DFT results

| compound | symmetry | system | method | remark | result | measured |
|---|---|---|---|---|---|---|
| GaBNAs | P-6m2 | - | PET-OMAD-S+D3(BJ) (machine-learned potential) | - | min. optical phonon freq. at Γ (imag. as negative) -116.0 cm⁻¹ | - |
| TaHfC2 | P4/mmm | - | PBEsol | - | θ_D from elastic constants 574.8 K | - |
| marcasite-type FeSe2 | - | +2% [001] uniaxial strain, lateral dimensions fixed | PBEsol | - | mean nearest-neighbour (NN) spacing 2.335 Å; d_min(Se–first shell) 2.335 Å; maximum first-shell Se–neighbour separation r_max 2.577 Å | - |
| tetragonal rutile SnO2 | - | under 3 GPa | PBEsol | - | ΔV/V -1.530 % | - |
| rock-salt LiCl | Fm-3m | +1.2% biaxial strain in the (001) plane | PBEsol | - | V/N 16.5 Å³/atom | unstrained LiCl (Fm-3m): volume 17.00 Å³/atom (diffraction) |
| ordered Si0.5Ge0.5 | Pmma | - | r2SCAN | - | cell parameter a 3.921 Å; b-axis lattice constant 3.926 Å; unit cell dimension c 5.544 Å; crystallographic density D_x 3.920 g/cm^3; mean nearest-neighbour (NN) spacing 2.385 Å; d_min(Si–first shell) 2.368 Å | - |
| LuAuGe | P6_3mc | - | PBEsol | - | cell parameter a 4.382 Å; unit cell dimension c 7.020 Å; crystallographic density D_x 12.65 g/cm^3; mean nearest-neighbour (NN) spacing 2.707 Å; d_min(Lu–first shell) 2.900 Å; maximum first-shell Lu–neighbour separation r_max 3.510 Å | a = 4.378, c = 7.114 Å (diffraction) |
| HfZr2C2N | P3m1 | - | PET-OMAD-S (machine-learned potential) | without LO-TO splitting | ω_max(Γ) 643 cm⁻¹ | - |